1. Hf2PS2Cl (space group Pm), sheet, 4 layers: PBE+D3(BJ) (remark: doubtful) IP 5.38 eV
2. LiYNCl (space group R3m), (11-20) surface, 3.5 Å film: DFT (PBE) IP 3.65 eV
3. (11-20) GaAlNAs surface (space group P3m1, trigonal), 7.1-Å-thick slab: DFT (PBEsol) IP 5.00 eV
4. Al2O3 (aluminum oxide) (space group R3m, rhombohedral), (11-20) slab, 6.0-Å-thick slab: DFT (r2SCAN) IP 6.92 eV
5. WMoS2Se2 (space group Cm, monoclinic), two-dimensional (2D) nanosheet, N = 2 layers: PBE+D3(BJ) (remark: doubtful) IP 5.16 eV
6. wolframite InTaO4 (space group P2/c), (010) surface, 11.6 Å film: DFT (PBEsol) IP 7.04 eV
7. CuPt-ordered InGaSb2 (space group R3m), (11-20) surface, 8.9 Å film: DFT (PBE) IP 4.54 eV
8. InSb3Se3S3, two-dimensional (2D) nanosheet: DFT (PBEsol) (remark: doubtful) IP 5.24 eV
9. (11-20) CdHgS2 surface (space group R3m, rhombohedral), 4.1-Å-thick slab: DFT (PBE) IP 5.74 eV
10. SnPtTe4, film with its surfaces parallel to the (110) planes, ~11 Å thick ({100} of the parent cubic lattice): DFT (PBEsol) IP 4.84 eV
11. (010) PbZnS2 surface (space group Cm, monoclinic), 7.5-Å-thick slab: DFT (r2SCAN) (remark: doubtful: the cells may differ in a second way, such as a distortion that only some of them made, so their differences needn't come from the stated change) IP 5.47 eV
12. (010) In3GaN4 surface (space group Cm, monoclinic), 8.6-Å-thick slab: SCAN IP 5.62 eV
13. SbPO4 (antimony(III) phosphate) (space group P2_1/m, monoclinic), (010) slab, 10.9-Å-thick slab: PBE+D3 IP 6.80 eV
14. ZnTe (space group F-43m), (110) surface, 10.9 Å film: DFT (PBEsol) IP 5.23 eV [measured: ionisation energy = 5.76 eV ((110) face)]
15. SnGe2S3 (space group P3m1), (11-20) surface, 3.8 Å film: LAK IP 5.10 eV
16. GeS (germanium monosulfide) (space group R3m, rhombohedral), (11-20) slab, 7.5-Å-thick slab: DFT (PBE) IP 4.97 eV [measured: GeS (orthorhombic layered, Pnma): ionisation energy = 5.74 eV (XPS)]
17. (10-10) wurtzite boron nitride surface, 8.8-Å-thick slab: WC IP 6.38 eV
18. (0001) InCu3O2 surface (space group R-3m, rhombohedral), 13.0-Å-thick slab: PBE+U IP 4.37 eV
19. (100) Sc2InN3 surface (space group C2/m, monoclinic), 9.6-Å-thick slab: DFT (PBEsol) IP 4.12 eV
20. InGa2Se2S (space group Cm), sheet, 2 layers: r²SCAN+rVV10 (remark: doubtful) IP 5.88 eV
21. RbAuO2 (space group Cmcm), (100) surface, 4.7 Å film: HSE06@PBE IP 4.40 eV
22. (100) In3AsSb2 surface (space group I-4m2, tetragonal), 4.5-Å-thick slab: LAK IP 4.90 eV
23. Hf4Se5S3, sheet: DFT (PBE) IP 5.76 eV
24. HfTiO4 (hafnium titanate) (space group P2_1, monoclinic), (100) slab, 14.6-Å-thick slab: DFT (PBE) IP 7.29 eV
25. Hf2TiS6 (space group C2/m, monoclinic), two-dimensional (2D) nanosheet, N = 2 layers: HSE03 IP 6.53 eV
26. (10-10) wurtzite aluminum arsenide surface, 13.9-Å-thick slab: DFT-LDA IP 5.41 eV [measured: AlAs (F-43m): ionisation energy = 6 eV]
27. (100) GeSiO4 surface (space group Pmn2_1, orthorhombic), 5.6-Å-thick slab: DFT (PBE) IP 8.03 eV
28. Ga3As2P (space group I-4m2), (100) surface, 4.0 Å film: DFT (PBE) IP 5.23 eV
29. InAlAsSb (space group R3m), (11-20) surface, 8.8 Å film: DFT (PBE) IP 4.94 eV
30. (100) Mg3ZnO4 surface (space group I4/mmm, tetragonal), 10.7-Å-thick slab: HSE06@PBE IP 6.20 eV
31. (110) BSbO4 surface (space group I4_1/amd, tetragonal), 4.4-Å-thick slab: DFT-LDA IP 8.31 eV
32. CsCd4P3 (space group R-3m), (11-20) surface, 4.3 Å film: DFT (PBEsol) IP 3.37 eV